Calculated properties

| Compound | Symmetry | Case | observed | Theory | Remark | Result |
|---|---|---|---|---|---|---|
| ZrSi<sub>2</sub>N<sub>4</sub> | Pm | uniaxially strained by -1.2% along [010] | - | DFT-LDA | doubtful | hole mass (harmonic mean over directions) 1.443 m_e |
| TaSbO<sub>5</sub> | Cmcm | - | - | DFT (PBE) | - | longest distance from Sb to its first shell of neighbours 1.939 Å |
| Ti<sub>2</sub>VMoN<sub>4</sub> | Cm | - | - | PET-MAD-S 1.6 (machine-learned potential) | without LO-TO splitting | highest zone-center phonon frequency 645 cm-1 |
| TaVO<sub>5</sub> | Pmn2<sub>1</sub> | (010)-plane biaxial strain: +0.8% | unstrained TaVO5 (Pnma): volume = 16.19 Å³/atom (diffraction) | DFT (PBE) | - | volume 13.4 Å³/atom |
| SnO<sub>2</sub> (tin(IV) oxide) | Fd-3m | - | SnO2 (cassiterite, P42/mnm): size of the birefringence = 0.096 (at 589 nm, mean value, natural mineral); SnO2 (rutile, P42/mnm): electronic permittivity = 3.9, refractive index = 2.006 | DFT-LDA | - | lowest optical phonon at the zone centre (negative if imaginary) -119.7 cm⁻¹; mean electronic relative permittivity 2.647; long-wavelength refractive index (mean over directions) 1.627; birefringence (extraordinary less ordinary index) 0.000 |
| tetragonal tungsten silicide | I4/mmm | - | a = 3.21, c = 7.829 Å (tetragonal), density = 9.87 g/cm³ (tetragonal, theoretical density) | DFT (PBE) | - | lattice constant a 3.228 Å; lattice constant c 7.867 Å; density 9.722 g/cm³; mean distance to the nearest neighbour 2.612 Å; shortest distance from W to its first shell of neighbours 2.628 Å; longest distance from W to its first shell of neighbours 2.631 Å |
| BiAlO<sub>3</sub> | R3m | (0001)-plane biaxial strain: +1% | - | revPBE | - | calculated band gap 2.61 eV |
| ordered AlW<sub>0.5</sub>Mo<sub>0.5</sub> | C2/m | (001)-plane biaxial strain: +2% | - | r2SCAN meta-GGA | - | calculated band gap 0.00 eV |
| Hf<sub>3</sub>Zr<sub>3</sub>N<sub>4</sub>O<sub>6</sub> | Cm | uniaxially strained by +1% along [010] | - | r2SCAN meta-GGA | - | volume 14.1 Å³/atom |
| GeSc<sub>2</sub>SeTe<sub>3</sub> | Imm2 | uniaxially strained by -1.6% along [010] | - | r2SCAN meta-GGA | doubtful | shortest distance from Ge to its first shell of neighbours 2.865 Å; longest distance from Ge to its first shell of neighbours 2.959 Å |
| Cu2ClI | Pmc21 | - | - | GFN1-xTB (tight binding) | - | bulk modulus 55 GPa |
| MoVS<sub>3</sub>Te | P3m1 | (0001)-plane biaxial strain: +1.2% | - | DFT-LDA | - | largest spin moment on one atom 0.132 μB |
| MgGeO<sub>3</sub> (magnesium metagermanate) | R-3 | in the MgTiO<sub>3</sub> lattice | unstrained MgGeO3 (Pbca): optical gap = 5.68 eV (polycrystal, 295 K, diffuse reflectance) | r²SCANh | - | calculated smallest direct gap 4.870 eV |
| RuNi<sub>3</sub>Ge<sub>2</sub>Si<sub>2</sub> | Pm | - | - | PET-OMat-S (machine-learned potential) | - | bulk modulus 161 GPa |
| MgCdZn<sub>2</sub>S<sub>4</sub> | P3m1 | uniaxially strained by -3% along [0001] | - | DFT (PBEsol) | without LO-TO splitting | highest zone-center phonon frequency 382 cm-1 |
| NbMo<sub>5</sub>N<sub>6</sub> | C2/m | uniaxially strained by +3% along [001] | - | DFT (PBEsol) | - | calculated band gap 0.00 eV |